DFT results

Within PBE, the (010) facet of hafnium tin oxide (HfSn$_{3}$O$_{8}$) [Cmmm] (10.3 Å thick layer) is found to have a conduction band minimum below the vacuum level of 6.0 eV.
Within PBE, a neutral Te-on-Bi antisite in a sheet of Bi$_{2}$Te$_{2}$S (35-atom simulation cell) (remark: doubtful) is found to have a total spin moment m$_{s}$ of the cell of 0.500 Bohr magnetons and a max. atomic spin moment m$_{s}$ of 0.084 Bohr magnetons.
Within PBEsol, NiCu$_{2}$Li intermetallic [P4/mmm] is found to have a mean density of states in a window of roughly ±0.4 eV centred on E$_{F}$ of 0.448 states/eV per atom.
Within PBE, a neutral Pb-on-S antisite in galena (PbS) [Fm$\bar{3}$m] (in the sulfur-rich limit, using a cell of 54 atoms) (remark: doubtful: it includes the strain energy of another functional's geometry) is found to have an E$_{form}$ of 4.6 eV.
Within PBEsol, Al$_{8}$NiCoRh$_{2}$Ru$_{4}$ [Cmmm] is found to have a V/N of 13 Å^3/atom.
RbO$_{3}$Br [R3m] was studied in PBEsol, where its ΔE$_{f}$ equals -0.7 eV/atom. In the lab, RbO3Br (R3m) shows a formation enthalpy of -367.3 kJ/mol.
Within RPBE, the (11$\bar{2}$0) facet of magnesium cadmium oxide (MgCd$_{2}$O$_{3}$) [P3m1] (3.4 Å thick layer) (remark: doubtful: it includes the strain energy of another functional's geometry) is found to have a γ$_{surf}$ of 0.7 J/m2.
rock-salt ZrN was studied in vdW-DF-C09, where its mean density of states in a window of roughly ±0.4 eV centred on E$_{F}$ equals 0.319 states/eV per atom.
Cd substituting for Ga in GaAl3O6 [R-3] (1 in 4) was studied in PBE, where its total spin moment m$_{s}$ of the cell equals 0.999 Bohr magnetons and its max. atomic spin moment m$_{s}$ equals 0.099 Bohr magnetons.
Within PBE, the (11-20) surface of RhCo [R-3m] (5.2 Å film) is found to have a net magnetization of 1.4 Bohr magnetons per atom.
Within PBE, ordered Hf$_{0.5}$Zr$_{0.5}$H$_{2}$ [C2/m] is found to have a V/N of 9 Å^3/atom.
Within PBE, the (11-20) surface of ZnSiP2 [P3m1] (3.7 Å film) is found to have a theoretical VBM–CBM gap of 1.6 eV. When bulk ZnSiP2 (I-42d) is measured, the band gap is 2.13 eV (77 K, pseudodirect or indirect, weak, E perpendicular to c, possibly defect-related, absorption).
Within LDA, Sc2InAlN4 [R-3m] is found to have a theoretical min. direct gap of 2.020 eV.
Si on the Ge site in TiMg$_{2}$GeO$_{6}$ [R3] (1 out of 4) was studied in PET-OMat-S (machine-learned potential), where its substitutional energy equals -2.8 eV.
Within HSE06, a neutral O monovacancy (next to 6 Sr) in barium strontium oxide (BaSr$_{2}$O$_{3}$) [P$\bar{3}$m1] (24-atom simulation cell) (remark: doubtful: the moment doesn't fit the electron count, so bands are partly filled on this k-mesh) is found to have a theoretical max. energy gap near E$_{F}$ of 2.105 eV, a theoretical HOMO-LUMO gap of 0.000 eV, a total spin moment m$_{s}$ of the cell of 1.5 Bohr magnetons and a max. atomic spin moment m$_{s}$ of 0.034 Bohr magnetons.
Within PBE0@PBE, ordered GeS$_{0.5}$Te$_{0.5}$ [Cm] is found to have a theoretical min. direct gap of 1.234 eV.
The (10-11) surface of Al [R-3m] (17.5 Å film) was studied in PBEsol, where its E$_{vac}$ − E$_{F}$ equals 4.2 eV. When Al (phase not stated) is measured, the work function is 4.25 eV (average of many determinations).
Within r2SCAN+D4, the (001) facet of B1 AlAs (7.9 Å thick layer) is found to have a theoretical VBM–CBM gap of 0.0 eV. In the lab, bulk AlAs (phase not stated) shows a band gap of 2.24 eV (4 K).
The (010) facet of scandium indium nitride (Sc$_{2}$InN$_{3}$) [Immm] (9.2 Å thick layer) was studied in HSE06, where its theoretical VBM–CBM gap equals 2.4 eV.
Fe2O3 [R-3c] was studied in PBE, where its mean density of states in a window of roughly ±0.2 eV centred on E$_{F}$ equals 0.790 states/eV per atom, its electron spin polarization in an energy window around E$_{F}$ equals -96.96 % and its max. atomic spin moment m$_{s}$ equals 0.966 Bohr magnetons. Experimentally, Fe2O3 (α, corundum, R-3c) has an ordered moment of 5 μB (for Fe).
Within PBE, Hf substituting for Ta in CrTaO4 [Cmmm] (1 in 4) is found to have a cell parameter a of 6.543 angstrom, a length of lattice vector b of 6.615 angstrom, a c lattice constant of 3.081 angstrom, a mean dopant-site bond length (CN = 6) of 2.075 angstrom and a relative variation of the volume per atom of 0.189 %.
The (100) facet of AgCuNiSn intermetallic [Pmn2$_{1}$] (8.7 Å thick layer) was studied in PBEsol, where its mean density of states in a window of roughly ±0.2 eV centred on E$_{F}$ equals 0.473 states/eV per atom.
Within rigid-ion Morse (force field), pyrite-type SnO2 [Pa-3] is found to have a bulk modulus of 230 GPa. As measured, it has a bulk modulus of 246 GPa (powder, multi-anvil X-ray diffraction).
Within r2SCAN+rVV10, ZrW$_{2}$TaSeS$_{7}$ [Pm] (remark: doubtful: it includes the strain energy of another functional's geometry) is found to have a ΔE$_{f}$ of -1.1 eV/atom.